DFT results

crystal & symmetry & case & lab value & method & remark & cell volume per atom [Å³ per atom] \\
\hline
ordered CdS0.25Se0.5Te0.25 & P-4m2 & uniaxial strain ∥ [001]: -0.5% & - & PET-OMAD-S+D3(BJ) (machine-learned potential) & - & 27.7 \\
W3S2Se2Te2 & P3m1 & -1% biaxial strain parallel to (0001) & - & vdW-DF-cx & - & 21.2 \\
MnCo3 & P63/mmc & - & - & PBEsol & - & 10.0 \\
Cu2ZnSnSe2Te2 & C2 & +2.25% uniaxial strain along [001] & - & PET-MAD-S 1.6 (machine-learned potential) & - & 26.0 \\
Mo3S2Te4 & P3m1 & pressurized to 4.5 GPa & - & r2SCAN+D3(BJ) & - & 21.4 \\
WTaMoCo5 & Cm & - & - & HSE06 & - & 12.1 \\
TiMoTaO6 & P-31c & - & - & r2SCAN & - & 11.3 \\
Mg3Cd2Zn3O8 & Cm & - & - & PBEsol & - & 12.9 \\
Y5HfN6 & C2/m & - & - & HSE06 & - & 13.9 \\
ordered Hf0.5Ti0.5RuN & Pm & - & - & PBEsol & - & 12.1 \\
TaCr4Al3 & P4/mmm & - & - & PBEsol & - & 13.9 \\
hexagonal WC & P-6m2 & -1.2% uniaxial strain along [1-100] & unstrained WC (P-6m2): volume = 10.38 Å³/atom (diffraction) & r2SCAN & - & 10.3 \\
ordered Sn3Te0.5Se0.5 & Pmm2 & -0.8% biaxial strain parallel to (010) & - & PET-OMAD-S (machine-learned potential) & - & 27.3 \\
WCoNi2Si5 & Imm2 & - & - & PBEsol & - & 13.4 \\
PdCu2F5 & C2/m & - & - & SevenNet-l3i5 (machine-learned potential) & - & 15.0 \\
ordered MoSSe0.5Te0.5 & P3m1 & - & - & r2SCAN+rVV10 & - & 20.3 \\
B2 PdAl & Pm-3m & +1% uniaxial strain along [111] & - & PBEsol & - & 14.2 \\
Sr2SnO4 & P42/ncm & uniaxial strain ∥ [001]: +1% & - & rigid-ion Morse (force field) & doubtful & 15.1 \\
KTaO2 & R3m & - & - & SevenNet-l3i5 (machine-learned potential) & - & 12.8 \\
WMnFeGa & P4222 & pressurized to 5 GPa & - & r2SCAN & - & 12.3 \\
Y3CuSe6 & P-1 & uniaxial strain ∥ [001]: +1% & - & r2SCAN & - & 25.4 \\
V9Cr4 & R-3m & - & - & r2SCAN & doubtful: the run may have ended in a false, metastable or unconverged electronic or spin state & 13.0 \\
LaTeSe2O & P4/nmm & +2.25% biaxial strain parallel to (001) & - & PBEsol & - & 23.8 \\
ordered Cu2ZnSi0.5Ge0.5S4 & C2 & uniaxial strain ∥ [010]: +2% & - & PBEsol & - & 18.0 \\
Fe3Cu & Cmcm & - & - & r2SCAN+rVV10 & - & 11.7 \\
C8H7SbSe2 & P21 & - & - & rVV10 & - & 13.9 \\
Be2Zn3S5 & R3m & uniaxial strain ∥ [0001]: +2.4% & - & PBEsol & - & 17.4 \\
CsHI2 & I4/mcm & - & - & SevenNet-0 (machine-learned potential) & - & 45.8 \\
Ag2CuIn & P3m1 & - & - & PBEsol & - & 16.9 \\
RbKH2S2O6 & P1 & +1.5% uniaxial strain along [001] & - & PET-OMAD-S (machine-learned potential) & - & 14.5 \\
Mn2V3GaS8 & R-3m & - & - & PBEsol & not the ground state & 17.9 \\
Tl2NaSbO4 & I-4 & - & - & PBEsol & - & 19.6 \\